With r2SCAN, we obtain for Nb4InC2As (P-6m2) a cell volume per atom of 15.1 Å³/atom.
With r2SCAN, we obtain for LiPr3Rh3 (Cmcm) a cell volume per atom of 22.0 Å³/atom.
Measurements on BaZrO3 (Pm-3m) find a volume of 14.73 Å³/atom (diffraction). Calculations on cubic perovskite barium zirconate with HSE06 yield a cell volume per atom of 14.7 Å³/atom.
Experiment gives Ho6WO12 (R-3) a volume of 13.48 Å³/atom (diffraction). Calculations on Ho6WO12 (R-3) with r2SCAN yield a cell volume per atom of 13.2 Å³/atom.